Calculated properties

Within HSE06, Bi substituting for Ge in a sheet of Ge2PtSe2Te2 (1 in 10) (remark: doubtful) is found to have a workfunction of 5.3 eV.

Within LDA (VWN), a sheet of GeS (P3m1) (1 layer) is found to have a theoretical band gap of 2.4 eV. Experimentally, GeS (Pnma) has a band gap of 1.6 eV (nanostructure, 60 layers, absorption edge).

Within HSE12s, a (100) slab of tetragonal CaFeGe2Mn (I-4m2, tetragonal) (5.8 Å thick film) (remark: doubtful) is found to have a workfunction of 3.7 eV.

Within r2SCAN, C_N in trigonal MoN2Ti (P-3m1, trigonal) (site fraction 1/18) is found to have a substitutional energy of 1.9 eV.

Within PBEsol, TiNbWAl (P4mm) is found to have a cell volume per atom of 16 A^3/atom.

S_i^0 in orthorhombic AuLaS2 (Pmma, orthorhombic) (supercell size: 32 atoms) was studied in B3LYP, where its theoretical widest gap in the density of states around E_F equals 1.398 eV and its theoretical HOMO-LUMO energy gap ΔE_HL equals 1.398 eV.

A (001) slab of cubic Al3Cr2 (P4132, cubic) (9.7 Å thick film) was studied in PBEsol (remark: doubtful), where its workfunction equals 4.4 eV.

cubic IrMgSc2 (Fm-3m, cubic) was studied in SG4, where its density of states within about 0.4 eV of the Fermi energy equals 0.666 states/eV per atom.

Within PBEsol+DMFT, the (100) surface of WRhNi6 (I4/mmm) (3.6 Å film) is found to have a largest persistent d-electron local moment in the paramagnet of 0.477 μ_B, a largest unscreened (instantaneous) d-shell local moment of 1.261 μ_B and a QP mass enhancement of 2.213.

Within DSH, γ-O3W (remark: doubtful: the cell's symmetry or starting geometry may have kept it from a lower structure) is found to have a theoretical widest gap in the density of states around E_F of 3.749 eV and a theoretical HOMO-LUMO energy gap ΔE_HL of 3.749 eV. As measured, it has a band gap of 2.7 eV (indirect).

tetragonal Mg2Pt3Ta (P4/mmm, tetragonal) was studied in LDA, where its density of states within about 0.2 eV of the Fermi energy equals 0.421 states/eV per atom.

A (100) slab of orthorhombic ordered PbSe0.5Te0.5 (Pmmn, orthorhombic) (4.4 Å thick film) was studied in HSE06, where its theoretical smallest direct gap equals 1.742 eV. When bulk PbSe0.5Te0.5 (alloy, Fm-3m) is measured, the band gap is 0.3 eV (300 K, optical gap).

S_Br in vacancy-ordered double perovskite Br6K2Os (S doping level: 16.7%) was studied in LAK, where its density of states within about 0.4 eV of the Fermi energy equals 0.433 states/eV per atom.

Within rev-vdW-DF2, an atomically thin sheet of monoclinic AlMnTe4 (P2/m, monoclinic) (1 monolayer) is found to have a spin polarization P close to the Fermi level of -3.89 % and a largest local magnetic moment (spin contribution) of 2.840 μ_B.

Within r²SCAN+SOC, W_Bi (9-fold site) in tetragonal Ba7Bi3O2 (I4/mmm, tetragonal) (site fraction 1/6) is found to have a density of states within about 0.4 eV of the Fermi energy of 0.335 states/eV per atom.

Within HSE06, a (110) slab of tetragonal Al3Co2Cu (P4/mmm, tetragonal) (4.0 Å thick film) (remark: doubtful: it includes the strain energy of another functional's geometry) is found to have a specific surface energy of 1.4 J/m2.

Within PBEsol, Nb substituting for Ta (site 1 of 2) in 4Hb-TaS2 (P63/mmc) (1 in 12) is found to have a density of states within about 0.4 eV of the Fermi energy of 0.531 states/eV per atom.

1T-NbTe2 was studied in MS2, where its density of states within about 0.4 eV of the Fermi energy equals 0.582 states/eV per atom.

Pb_In in trigonal In2MgRh3 (P-3m1, trigonal) (site fraction 1/12) was studied in r2SCAN, where its substitutional energy equals 0.9 eV.

Within r2SCAN, a (110) slab of tetragonal BiGaPt2Zr2 (I-42d, tetragonal) (8.9 Å thick film) is found to have an avg. NN distance r_NN of 2.632 Å, a slab thickness between the outermost nuclei of 7.462 Å and a minimum atomic pair distance r_min of 2.577 Å.

orthorhombic Al3Pt4SiSr2 (C222, orthorhombic) was studied in r²SCAN-L, where its density of states within about 0.4 eV of the Fermi energy equals 0.492 states/eV per atom.

cubic B6Co4O13 (I-43m, cubic) was studied in r2SCAN (remark: not the ground state), where its cell parameter a equals 7.467 Å. In experiments on it, a = 7.482 Å (diffraction).

Within LDA, Y_Pd in trigonal In3Pd2 (P-3m1, trigonal) (Y doping level: 16.7%) is found to have a density of states within about 0.4 eV of the Fermi energy of 0.401 states/eV per atom.

tetragonal CoMo4Nb5 (P4/mmm, tetragonal) was studied in PBEsol, where its bulk modulus B equals 228 GPa.